Crystal	Symmetry	Case	expt.	Method	Remark	Result
Ta2Si	I4/mcm, tetragonal	(1 0 0) surface plane, 15.3 Å film	-	TM	-	density of states within about 0.2 eV of the Fermi level 0.728 states/eV per atom
PbPo	Fm-3m, cubic	neutral oxygen at an interstitial site, 32-atom cell, Po-rich	-	OFR2	doubtful: it includes the strain energy of another functional's geometry	formation energy 0.0 eV
FrRb4H5	Immm, orthorhombic	(1 0 0) surface plane, 8.5 Å film	-	GGA-PBEsol	-	electron affinity 0.9 eV
La2Ru2Ga2C	C2/m, monoclinic	-	-	r²SCAN	-	lattice constant a 11.51 Å; lattice constant b 4.275 Å; lattice constant c 7.438 Å; density 7.493 g/cm³; mean distance to the nearest neighbour 2.312 Å; β of the conventional cell 130.1 °
Mn5Si3-type Zr5Si3	P63/mcm	Pt substituting for Si, 1 in 12	-	MACE-MPA-0 (machine-learned potential)	-	substitution energy 0.4 eV
Ti5Nb2	C2/c, monoclinic	(0 0 1) surface plane, 5.4 Å film	-	GGA-PBEsol	doubtful: the cells may differ in a second way, such as a distortion that only some of them made, so their differences needn't come from the stated change	surface energy 2.2 J/m2
Ti2VAu	P42/mmc, tetragonal	tungsten atom occupying a titanium lattice site, 1 in 16	-	LDA	doubtful: it includes the strain energy of another functional's geometry	substitution energy 0.8 eV
zircon-type ScVO4	I41/amd, tetragonal	-	volume = 11.72 Å³/atom (diffraction)	PET-OMat-S (machine-learned potential)	-	volume 12 Å³/atom
Ga3NP2	Imm2, orthorhombic	(0 1 0) surface plane, 5.5 Å film	-	HSEsol	-	computed band gap 1.3 eV
NbW3S6Se2	P3m1	-	-	r²SCAN+D3(BJ)	-	density of states within about 0.4 eV of the Fermi level 0.202 states/eV per atom
Fe3CoNi12	Amm2	-	-	SevenNet-0 (machine-learned potential)	-	transverse speed of sound in a polycrystal 2.605 km/s; elastic Debye temperature 392.5 K
CoNi7	Fm-3m, cubic	-	-	OFR2	-	density of states within about 0.4 eV of the Fermi level 1.311 states/eV per atom; spin polarisation near the Fermi level -72.83 %; largest spin moment on one atom 1.750 μB
TiBi	P213, cubic	-	-	r²SCAN	-	lattice constant a 5.566 Å; density 9.896 g/cm³; mean distance to the nearest neighbour 2.875 Å; mean distance from Bi to its 13 nearest neighbours 3.198 Å
RhMn3Se8	P-3m1	-	-	HSE	-	density of states within about 0.4 eV of the Fermi level 0.230 states/eV per atom; spin polarisation near the Fermi level 58.41 %; largest spin moment on one atom 3.708 μB
Cu3Au-type TiIr3	-	(3 1 1) surface plane, 3.5 Å film	-	vdW-DF-C09	-	work function 4.4 eV
WRuGe2	Fm-3m	neutral W-on-Ge antisite, 32-atom cell, from the pure elements	-	r²SCAN	-	formation energy -0.4 eV
Ti4CrCN4	R3m, rhombohedral	lead atom occupying a titanium lattice site (site 2 of 4), 1 in 16	-	r²SCAN	-	lattice constant a 3.026 Å; lattice constant c 36.94 Å; mean distance from the doped site to its 6 nearest neighbours 2.277 Å; change in volume per atom 2.813 %
V4Ru8GaSi3	Pmmm, orthorhombic	-	-	GGA-PBEsol	-	computed band gap 0.0 eV
Ca4GeTe3S2	P1, triclinic	-	-	r²SCANh	-	median energy of the optical transitions 5.349 eV
Zr2Sn3S5Se5	P3m1, trigonal	bromine atom occupying a selenium lattice site (site 5 of 5), 1 in 15	-	r²SCAN+D3(BJ)	doubtful: the moment doesn't fit the electron count, so bands are partly filled on this k-mesh	net spin moment of the cell 0.510 μB; largest spin moment on one atom 0.093 μB
Nb5Au2	I4/mmm	neutral O interstitial, 35-atom cell, Nb-rich	-	optB88-vdW	doubtful: it includes the strain energy of another functional's geometry	formation energy -3.8 eV
Mg3Sn2ZnO6	Pm, monoclinic	selenium atom occupying an oxygen lattice site (next to 1 Mg and 3 Sn), 1 in 24	-	SevenNet-l3i5+D3(BJ) (machine-learned potential)	-	substitution energy 3.3 eV
wolframite-type FeMoO4	P2/c, monoclinic	(0 0 1) surface plane, 7.3 Å film	-	r²SCAN	-	electron affinity 5.5 eV
Ta4NiPt	I422, tetragonal	-	-	PET-OMat-S (machine-learned potential)	-	shear modulus (Hill average) 87.57 GPa; Young's modulus (Hill average) 232.1 GPa; energy of mixing from Ta2Ni and Ta2Pt in the I4/mcm structure -2.362 meV/atom; Poisson's ratio (Hill average) 0.325; longitudinal speed of sound in a polycrystal 4.573 km/s; transverse speed of sound in a polycrystal 2.327 km/s
InGa3Se4	P2/m, monoclinic	two-dimensional (2D) nanosheet, 2 layers	-	r²SCAN-L	-	ionization energy 5.6 eV
4Hb-TaS2	P63/mmc	Ni substituting for Ta (site 1 of 2), 25% Ni	-	TM	-	density of states within about 0.4 eV of the Fermi level 0.477 states/eV per atom; spin polarisation near the Fermi level -0.74 %; net spin moment of the cell 0.108 μB; largest spin moment on one atom 0.030 μB
Sr5In3	Fmmm, orthorhombic	tin atom occupying an indium lattice site (site 1 of 3), 1 in 12	-	N12	doubtful: it includes the strain energy of another functional's geometry	substitution energy -0.7 eV
In3Ga4AsSb6	P1, triclinic	neutral indium vacancy (site 3 of 3), 28-atom cell, from the pure elements	-	PBEsol+D3(BJ)	doubtful: it includes the strain energy of another functional's geometry	formation energy 2.3 eV
La2VRh3As4	C222, orthorhombic	antimony atom occupying an arsenic lattice site (site 2 of 3), 1 in 12	-	PBEsol+DMFT	-	largest lasting moment of a d shell in the paramagnet 1.828 μB; largest instantaneous moment of a d shell 2.549 μB
breyite (CaSiO3)	-	scandium atom occupying a calcium lattice site (site 1 of 3), 1 in 6	-	r²SCAN-L	-	net spin moment of the cell 0.944 μB; largest spin moment on one atom 0.712 μB
TiMoCoAl	F-43m	Nb substituting for Ti, 12.5% Nb	-	r²SCAN	-	density of states within about 0.4 eV of the Fermi level 0.640 states/eV per atom; spin polarisation near the Fermi level 1.18 %; net spin moment of the cell 29.86 μB; largest spin moment on one atom 1.852 μB
TiAu3Zn3	R-3	(0001) surface, 12.0 Å film	-	HSE	doubtful: it includes the strain energy of another functional's geometry	surface energy 1.4 J/m2